DFT results

formula & space group & case & theory & remark & result & observed \\
\hline
Zr4TiAgIn2 & I4/mcm & (110) surface & DFT (r2SCAN) & - & work function 3.8 eV & - \\
rutile GeO2 & - & - & hybrid DFT (HSE06) & - & calculated least direct gap 3.82 eV; calculated band gap with spin-orbit coupling 3.82 eV; density 6.25 g/cm³; energy above competing phases -457 meV/atom & band gap 4.68 eV (rutile), band gap 4.6 eV (rutile, single crystal, spectroscopic ellipsometry), density 6.239 g/cm³ (α, tetragonal, 293 K) \\
orthorhombic Mn1 Si1(010) slab & Pnma, no. 62 & - & DFT (r2SCAN) & - & surface energy 1.6 J/m2 & - \\
monoclinic As1 Hf1 Rb1 S1 & P2_1/m, no. 11 & - & DFT (r2SCAN) & - & density 6.00 g/cm³; cohesive energy 4.56 eV/atom & - \\
tetragonal Ni3 U1 & P-4m2, no. 115 & - & DFT (r2SCAN) & - & calculated band gap 0.0 eV & - \\
tetragonal B1 Na1 O4 Si1(100) slab & I-4, no. 82 & - & r2SCAN+rVV10 & a learned potential puts a cut that couldn't be used 0.12 J/m² lower & semilocal ionisation energy 8.80 eV; semilocal electron affinity 2.18 eV & - \\
CsGaSe2 & C2/c & - & r2SCAN, without spin-orbit coupling, at 300 K & - & density-of-states mass of the electrons 1.92 mₑ; density-of-states mass of the holes 3.42 mₑ & - \\
tetragonal Cr1 Mg1 Pt4 & P4/mmm, no. 123 & - & DFT (r2SCAN) & the magnetic order is undecided & largest atomic moment 3.19 μB; magnetisation 0.00 T; size of the spin polarisation at Fermi level 0.00 %; lead of parallel spins over the best other order -1 meV per magnetic atom & - \\
orthorhombic Al2 Os1 Ru2 Ti1(001) slab & Pmma, no. 51 & - & DFT (r2SCAN) & - & adsorption energy of whole N2 in r2SCAN -0.97 eV & - \\
tetragonal Be1 Mg1 S2 & I-42d, no. 122 & - & DFT (r2SCAN) & - & volume 18 Å³/atom & - \\
orthorhombic Be1 Ga2 N4 Si1(100) slab & Pna2_1, no. 33 & - & DFT (r2SCAN) & - & surface energy 1.6 J/m2 & - \\
Li2Pd4GeSi & P4/mmm & (112) surface & RPBE & - & adsorption energy of O by RPBE -0.04 eV; adsorption energy of CO by RPBE -0.76 eV; adsorption energy of O less that of CO by RPBE 0.72 eV & - \\
rhombohedral As2 Cu3 K3 S6(10-14) slab & R32, no. 155 & - & DFT (r2SCAN) & perhaps lowered by a distortion & surface energy 0.1 J/m2 & - \\
K2Na3 & P42/mnm & - & DFT (r2SCAN) & - & net moment 0.0 μB/atom & - \\
orthorhombic Ba1 Ca1 O4 Si1 & Pnma, no. 62 & - & r2SCAN+U, at the excited state's structure & - & depth of Ce³⁺'s 5d level below the conduction band 1.61 eV & - \\
chalcopyrite ZnGeAs2 & I-42d & - & hybrid DFT (HSE06) & - & energy of formation -0.2 eV/atom & formation enthalpy -73.2 kJ/mol \\